{"formula": "orthorhombic CuGeO3", "case": "Cd-for-Ge substitution, 1 in 6", "xc": "revPBE0", "remark": "not the ground state; doubtful", "calculated largest spacing between adjacent energy levels near the Fermi level [eV]": 2.628, "experiment": "undoped CuGeO3 (orthorhombic chain germanate, Pmma): band gap 3.5 eV (optical absorption)"}
{"formula": "Fr4OCl2", "case": "(100)-oriented film, about 14 Å thick (on the ordered crystal's own axes), with Cs for the outermost Fr", "xc": "HSE06 hybrid DFT", "calculated direct gap Eg,dir [eV]": 1.407}
{"formula": "CaPtAuAl2", "sg": "P4/nmm", "case": "neutral Ca-on-Au antisite, 30-atom cell", "xc": "HSE06 hybrid DFT", "density of states within about 0.4 eV of the Fermi energy [states/eV per atom]": 0.422}
{"formula": "theta-TaN", "sg": "P-6m2", "xc": "GGA-PBEsol", "calculated band gap [eV]": 0.00, "experiment": "TaN (ε, hexagonal B35): band gap 0 eV (a metal, no gap)"}
{"formula": "Ni2AuIn2", "sg": "P3m1", "case": "neutral Au vacancy (11-fold site), 30-atom cell", "xc": "GGA-PBEsol", "density of states within about 0.4 eV of the Fermi energy [states/eV per atom]": 0.615}
{"formula": "AlInGe2O7", "sg": "Imma", "xc": "GGA-PBEsol", "effective mass of electrons [m0]": 0.23}
{"formula": "SrLaPt2As2 (11-20)", "sg": "P-3m1", "case": "6.4 Å film", "xc": "HSE06 hybrid DFT", "calculated band gap [eV]": 0.00}
{"formula": "HfAs", "sg": "R3m", "xc": "TM", "density of states within about 0.4 eV of the Fermi energy [states/eV per atom]": 0.287}
{"formula": "MgAg8Sn2 (1 1 0)", "sg": "C2/m", "case": "7.9 Å film", "xc": "r2SCAN meta-GGA", "E_surf [J/m^2]": 0.95}
{"formula": "1T-PdSe2", "case": "nanosheet, 2 layers", "xc": "rVV10", "cleaving energy [J/m^2]": 0.75}
{"formula": "Pb2O3", "sg": "P21/c", "case": "(001) surface, 3.6 Å film", "xc": "r2SCAN meta-GGA", "avg. NN distance rNN [Å]": 2.075, "vertical distance between the film's topmost and bottommost nuclei [Å]": 2.186, "minimum nearest-neighbour distance [Å]": 2.021}
{"formula": "Sc2RhGa3", "sg": "P6_3/mmc", "case": "Cd-for-Ga substitution, 1 in 18", "xc": "r2SCAN meta-GGA", "cell parameter a [Å]": 5.267, "unit-cell edge length c [Å]": 8.377, "average of the 12 shortest interatomic distances from the doping site [Å]": 2.880, "per-atom volume change ΔV/V0 [%]": 1.073}
{"formula": "SrPdSb (1 0 0)", "sg": "I4_1md", "case": "6.7 Å film", "xc": "r²SCAN+SOC", "remark": "doubtful", "density of states within about 0.2 eV of the Fermi energy [states/eV per atom]": 0.691}
{"formula": "La2TiIr3Si4", "sg": "C222", "case": "As-for-Si substitution (site 2 of 3), 1 in 12", "xc": "GGA-PBEsol", "substitution energy [eV]": 0.53}
{"formula": "ScCr2Te4 (0 0 1)", "sg": "C2/m", "case": "6.1 Å film", "xc": "TASK", "remark": "doubtful", "electron work function [eV]": 5.24}
{"formula": "cubic perovskite BaNbO3", "case": "Gd-for-Ba substitution, 1 in 8", "xc": "GGA-PBEsol", "density of states within about 0.4 eV of the Fermi energy [states/eV per atom]": 0.417, "largest local magnetic moment (spin contribution) [Bohr magnetons]": 6.564}